Computed values

Task: estimate the r²SCAN result for rhombohedral LaNiO₃.
Answer: density of states within about 0.4 eV of the Fermi level 0.117 states/eV per atom, spin polarisation near the Fermi level 90.70 % and largest spin moment on one atom 1.008 μB

Task: estimate the r²SCAN result for CaP₂N₄ in Cc, No. 9.
Answer: calculated widest gap near the Fermi level 4.084 eV and calculated gap between filled and empty levels 4.084 eV

Task: estimate the HISS result for an Al_Sc center in wolframite-type scandium niobate (site fraction 1/4).
Answer: calculated widest gap near the Fermi level 5.995 eV and calculated gap between filled and empty levels 5.995 eV
In the lab, undoped ScNbO4 (monoclinic wolframite-type, P2/c) shows a band gap of 4.8 eV (powder, UV-vis diffuse reflectance).

Task: estimate the GGA-PBEsol result for a V_Pt⁰ center (site 1 of 4) in MoPt₉Cu₂ in P4/mmm, No. 123 (48-atom cell, μi = μi(pure element)).
Answer: formation energy 1.63 eV

Task: estimate the optB88-vdW result for a (1 0 0) slab of matlockite-type yttrium oxychloride (slab thickness = 5.8 Å).
Answer: ionization potential 6.07 eV

Q: What does GGA-PBEsol give for a (1 1 0) slab of V₂Pd₃ in Cmcm, No. 63 (slab thickness = 8.9 Å)?
A: The density of states within about 0.2 eV of the Fermi level is 1.365 states/eV per atom.

Q: What does DFT-LDA give for a Sc_Se⁰ center (5-fold site) in MgY₃Sc₃Se₈ in R3̄m, No. 166 (30-atom cell, μi = μi(pure element)) (remark: doubtful: it includes the strain energy of another functional's geometry)?
A: The formation energy is 3.40 eV.

Task: estimate the r²SCAN+SOC result for a neutral Hg interstitial in Mg2HgZn2Te5 in Imm2 (30-atom cell, from the pure elements) (remark: doubtful: it includes the strain energy of another functional's geometry).
Answer: formation energy 1.40 eV

Q: What does HSE give for the (100) surface of MgHfBi in P4/nmm (10.8 Å film)?
A: The calculated band gap is 0.00 eV.

Q: What does AM05 give for a V_Cr⁰ center in CrAl₇ in Fm3̄m, No. 225 (calculated in a cell of 32 atoms)?
A: The density of states within about 0.4 eV of the Fermi level is 0.471 states/eV per atom, the spin polarisation near the Fermi level is -1.55 %, the net spin moment of the cell is 7.985 μB and the largest spin moment on one atom is 2.656 μB.

Task: estimate the HSEsol+SOC result for MgAgPdZn in Pmmm, No. 47 (remark: doubtful: it relaxed to a cell whose proportions differ from the given one's by over 8%).
Answer: calculated band gap 0.00 eV

Task: estimate the r²SCAN result for the (0001) surface of IrAl3 in P63/mmc (11.6 Å film).
Answer: mean distance to the nearest neighbour 2.501 Å, distance between the film's outermost nuclei 10.20 Å and shortest distance between two atoms 2.465 Å

Task: estimate the r²SCAN+SOC result for La3Pt3P2 in Cmcm.
Answer: density of states within about 0.4 eV of the Fermi level 0.441 states/eV per atom

Task: estimate the r²SCAN result for Rb₂Li₂ZrTe₄ in C2, No. 5.
Answer: lattice constant a 6.675 Å, lattice constant b 14.78 Å and lattice constant c 6.658 Å

Q: What does r²SCAN give for W4Co8NiPt3 in I4/mmm?
A: The formation energy is 0.08 eV per atom.

Q: What does HSE06+D3(BJ) give for a Li_Nb center in 1T-niobium disulfide in P3̄m1, No. 164 (site fraction 1/9)?
A: The substitution energy is 1.65 eV.